We ran MACE-MPA-0 (machine-learned potential) on Rb2MoOCl5 (space group I4mm) (remark: doubtful: it relaxed to a cell whose proportions differ from the given one's by over 8%; without LO-TO splitting) and found that its highest phonon wavenumber at q = 0 (without LO–TO splitting) is 875 cm-1.
When RbMgAs (space group P4/nmm) is calculated with PET-OMAD-S (machine-learned potential) (remark: without LO-TO splitting), the highest phonon wavenumber at q = 0 (without LO–TO splitting) is 284 cm-1.
When Nb2Co4Pt3 (space group P-3m1) is calculated with r2SCAN meta-GGA (remark: doubtful; without LO-TO splitting), the highest phonon wavenumber at q = 0 (without LO–TO splitting) is 249 cm-1.
We ran PET-OMat-S (machine-learned potential) on trigonal ordered HgBeSe0.5Te1.5 (space group P3m1, No. 156) (remark: without LO-TO splitting) and found that its highest phonon wavenumber at q = 0 (without LO–TO splitting) is 467 cm-1.
When monoclinic Cd5S2Se4Sn (space group C2/m, No. 12) is calculated with PET-MAD-S 1.6 (machine-learned potential) (remark: without LO-TO splitting), the highest phonon wavenumber at q = 0 (without LO–TO splitting) is 229 cm-1.
When rhombohedral Al2Co5Zr (space group R-3m, No. 166) is calculated with MACE-MPA-0 (machine-learned potential) (remark: without LO-TO splitting), the highest phonon wavenumber at q = 0 (without LO–TO splitting) is 316 cm-1.
We ran DFT (PBEsol) on rhombohedral AlBa4Zn2 (space group R-3m, No. 166) (remark: without LO-TO splitting) and found that its highest phonon wavenumber at q = 0 (without LO–TO splitting) is 169 cm-1.
When orthorhombic RuSiTa (space group Pnma, No. 62) is calculated with PET-OMat-S (machine-learned potential) (remark: without LO-TO splitting), the highest phonon wavenumber at q = 0 (without LO–TO splitting) is 407 cm-1.
We ran rVV10 on monoclinic C2H6O6 (space group P21/c, No. 14) (remark: without LO-TO splitting) and found that its highest phonon wavenumber at q = 0 (without LO–TO splitting) is 3006 cm-1. In the lab, it shows a highest zone-centre phonon of 3498 cm⁻¹ (295 K, polarized infrared reflectance).
We ran DFT (PBEsol) on OsSbP (space group Pmn21) (remark: without LO-TO splitting) and found that its highest phonon wavenumber at q = 0 (without LO–TO splitting) is 460 cm-1.
We ran PET-OMat-S (machine-learned potential) on Ta4VMn5 (space group P4/mmm) (remark: without LO-TO splitting) and found that its highest phonon wavenumber at q = 0 (without LO–TO splitting) is 334 cm-1.
We ran PET-OMat-S (machine-learned potential) on tetragonal Ag7Pd2 (space group I4/mmm, No. 139) (remark: without LO-TO splitting) and found that its highest phonon wavenumber at q = 0 (without LO–TO splitting) is 177 cm-1.
We ran GFN1-xTB (tight binding) on trigonal C7Ge8Si (space group P3m1, No. 156) (remark: doubtful: it relaxed to a cell whose proportions differ from the given one's by over 8%; without LO-TO splitting) and found that its highest phonon wavenumber at q = 0 (without LO–TO splitting) is 1130 cm-1.
When rhombohedral Co3FeNi3 (space group R3m, No. 160) is calculated with EAM (force field) (remark: without LO-TO splitting), the highest phonon wavenumber at q = 0 (without LO–TO splitting) is 309 cm-1.
When Ca2ZnTe3 (space group Immm) is calculated with PET-OMAD-S (machine-learned potential) (remark: without LO-TO splitting), the highest phonon wavenumber at q = 0 (without LO–TO splitting) is 191 cm-1.
When rhombohedral La2NiO6V (space group R-3, No. 148) is calculated with CHGNet 0.3.0 (machine-learned potential) (remark: not the ground state; without LO-TO splitting), the highest phonon wavenumber at q = 0 (without LO–TO splitting) is 565 cm-1.
We ran r2SCAN+D3(BJ) on triclinic C46H44N6Se2 (space group P-1, No. 2) (remark: without LO-TO splitting) and found that its highest phonon wavenumber at q = 0 (without LO–TO splitting) is 3251 cm-1.
We ran r2SCAN meta-GGA on SiSn (space group P63mc) (remark: without LO-TO splitting) and found that its highest phonon wavenumber at q = 0 (without LO–TO splitting) is 349 cm-1.
We ran PET-OMat-S (machine-learned potential) on monoclinic Co2Fe2Pd (space group C2/m, No. 12) (remark: without LO-TO splitting) and found that its highest phonon wavenumber at q = 0 (without LO–TO splitting) is 272 cm-1.
When rhombohedral Ag3CuSe2 (space group R-3m, No. 166) is calculated with PET-OMAD-S (machine-learned potential) (remark: without LO-TO splitting), the highest phonon wavenumber at q = 0 (without LO–TO splitting) is 338 cm-1.
We ran MACE-MPA-0 (machine-learned potential) on monoclinic Ag3Cs2KO6 (space group C2/m, No. 12) (remark: without LO-TO splitting) and found that its highest phonon wavenumber at q = 0 (without LO–TO splitting) is 471 cm-1.
When tetragonal AsBaRu (space group P4/nmm, No. 129) is calculated with HSE06+D3(BJ) (remark: without LO-TO splitting), the highest phonon wavenumber at q = 0 (without LO–TO splitting) is 293 cm-1.
When rhombohedral S3Se2TeZn6 (space group R3m, No. 160) is calculated with PET-OMat-S (machine-learned potential) (remark: without LO-TO splitting), the highest phonon wavenumber at q = 0 (without LO–TO splitting) is 316 cm-1.
When orthorhombic CoGeRu3Si2Zr2 (space group Amm2, No. 38) is calculated with PET-OMat-S (machine-learned potential) (remark: without LO-TO splitting), the highest phonon wavenumber at q = 0 (without LO–TO splitting) is 412 cm-1.
We ran MACE-MPA-0 (machine-learned potential) on orthorhombic MgO4Y2 (space group Cmce, No. 64) (remark: without LO-TO splitting) and found that its highest phonon wavenumber at q = 0 (without LO–TO splitting) is 658 cm-1.
When tetragonal Ag7Ni (space group I4/mmm, No. 139) is calculated with DFT (PBEsol) (remark: without LO-TO splitting), the highest phonon wavenumber at q = 0 (without LO–TO splitting) is 194 cm-1.
We ran DFT (PBEsol) on SrCoNi3O8 (space group R-3m) (remark: without LO-TO splitting) and found that its highest phonon wavenumber at q = 0 (without LO–TO splitting) is 609 cm-1.
We ran SevenNet-l3i5 (machine-learned potential) on rhombohedral Cu5F8In (space group R-3m, No. 166) (remark: without LO-TO splitting) and found that its highest phonon wavenumber at q = 0 (without LO–TO splitting) is 396 cm-1.
We ran MACE-MPA-0 (machine-learned potential) on GdSH (space group P-6m2) (remark: without LO-TO splitting) and found that its highest phonon wavenumber at q = 0 (without LO–TO splitting) is 1134 cm-1.
We ran PET-MAD-S 1.6 (machine-learned potential) on rhombohedral N3Nb4 (space group R-3m, No. 166) (remark: without LO-TO splitting) and found that its highest phonon wavenumber at q = 0 (without LO–TO splitting) is 487 cm-1.
When orthorhombic AgAuCl5FRb2 (space group Fmm2, No. 42) is calculated with PET-MAD-S 1.6+D3(BJ) (machine-learned potential) (remark: without LO-TO splitting), the highest phonon wavenumber at q = 0 (without LO–TO splitting) is 440 cm-1.
When B1 CZr is calculated with r2SCAN meta-GGA (remark: without LO-TO splitting), the highest phonon wavenumber at q = 0 (without LO–TO splitting) is 406 cm-1. Measurements on it find a zone-centre TO phonon of 13 THz (zone-centre optical mode, TO and LO not distinguished).